Computed values

Formula & Symmetry & Case & Method & Remark & Theoretical bandgap energy [eV] & lab value \\
\hline
Al2O3 & Cmc21 & +3% biaxial strain in the (001) plane, other dimensions held & LDA & - & 3.8 & unstrained Al2O3 (phase not stated): band gap 8.8 eV (approximate) \\
Zr8AsP3 & I4mm & - & LDA & - & 0.0 & - \\
HfSnO$_{4}$ & No. 65 & -2.25% equibiaxial strain in (100), other strain components zero & HSE06 & - & 4.5 & - \\
InAl$_{3}$N$_{3}$As & No. 160 & -0.75% equibiaxial strain in (0001) & LDA & - & 0.0 & - \\
Ba2HfSe4 & I4/mmm & - & LDA (VWN) & - & 0.4 & - \\
VPt$_{2}$S$_{6}$ & No. 12 & at the lattice parameters of SnPt$_{2}$S$_{6}$ & LDA & - & 0.0 & - \\
monoclinic Ge2SSeTe2 & C2 & lattice fixed to that of Sn2SSeTe2 & B1WC & - & 1.2 & - \\
PdCo$_{8}$ & No. 139 & +1% equibiaxial strain in (001) & HSE06 & doubtful: it relaxed to a cell whose proportions differ from the given one's by over 8% & 0.0 & - \\
cubic Ba2IrZnO6 & Fm-3m & (001) in-plane biaxial strain of +2% & PBEsol+SOC & not the ground state & 0.0 & - \\
TiBC & No. 194 & - & r2SCAN & - & 0.0 & - \\
Rh$_{2}$CuTi$_{3}$ & No. 65 & at the lattice parameters of Rh$_{2}$CuAl$_{3}$ & HSE06 & - & 0.0 & - \\
Ag$_{3}$PdNi & No. 10 & at 4 GPa & HSE06 & - & 0.0 & - \\
FeAl & Pm-3m & - & HISS & - & 0.0 & band gap 0 eV (metallic, no gap) \\
CdInAlSe3Te & P1 & +3.6% uniaxial strain along [100], other dimensions held & HISS & - & 2.4 & - \\
body-centered tetragonal indium metal & - & +2% strain along the [001] axis, no transverse cell relaxation & HSE06 & - & 0.0 & unstrained In (I4/mmm): band gap 0 eV (a metal, no gap) \\
lithium triniobate (LiNb$_{3}$O$_{8}$) & No. 8 & at 4 GPa & PBEsol & - & 2.5 & LiNb3O8 (P21/c) at ambient pressure: band gap 3.89 eV (powder, optical absorption edge) \\
PtZn2Cu4 & I4/mmm & - & HSE06 & - & 0.0 & - \\
SrCu$_{2}$GeSi & No. 107 & at the lattice parameters of SrAg$_{2}$GeSi & rev-vdW-DF2 & - & 0.0 & - \\
MgAl$_{2}$SnO$_{6}$ & No. 146 & +0.5% equibiaxial strain in (0001) & PBEsol & - & 3.2 & - \\
CaSiAs$_{2}$ & No. 122 & - & r2SCAN & - & 1.2 & - \\
gallium(III) antimonide (GaSb) & No. 166 & +2% strain along the [0001] axis, no transverse cell relaxation & HSE12s & - & 0.4 & unstrained GaSb (zinc blende, F-43m): band gap 0.72 eV (300 K, optical absorption) \\
Ba3Sr3As2PBr3 & Cm & +1.2% biaxial strain in the (010) plane & HSE06 & - & 2.0 & - \\
CdBe$_{2}$S$_{2}$Se & No. 44 & -0.8% uniaxial strain parallel to [100] & DD-r2SCANH & - & 3.1 & - \\
lanthanum monogermanide (LaGe) & No. 62 & - & WC & - & 0.0 & band gap 0 eV (metallic, no gap) \\
gallium sesquiselenide (Ga$_{2}$Se$_{3}$) & No. 109 & +1.2% equibiaxial strain in (001) & evGW0@r2SCAN & - & 3.3 & unstrained Ga2Se3 (β, Cc): band gap 2.04 eV (77 K, indirect, electroabsorption) \\
In$_{2}$GaNSb$_{2}$ & No. 156 & +3% equibiaxial strain in (11$\bar{2}$0) & HSEsol & - & 0.0 & - \\
HfCuGa$_{2}$ & No. 123 & - & HSE06 & - & 0.0 & - \\
trigonal K2AgIrCl6 & P-3m1 & +1% strain applied along the [1-100] axis & LDA & - & 1.5 & - \\
InGa3Se4I4 & P1 & - & evGW@r2SCAN & - & 3.1 & - \\
YSH & No. 187 & +1.6% equibiaxial strain in (11$\bar{2}$0) & AM05 & - & 1.6 & - \\
Al3NPAs & Imm2 & at 10 GPa & r2SCAN & - & 1.1 & - \\
ZrNbCr4 & F-43m & - & r2SCAN & - & 0.0 & - \\